## orthorhombic SrCuO$_2$
hybrid DFT (HSE06) results
remark: doubtful
calculated band gap E$_g$: 0.42 eV
experimental value: band gap 1.42 eV (single crystal, 300 K, polarized absorption)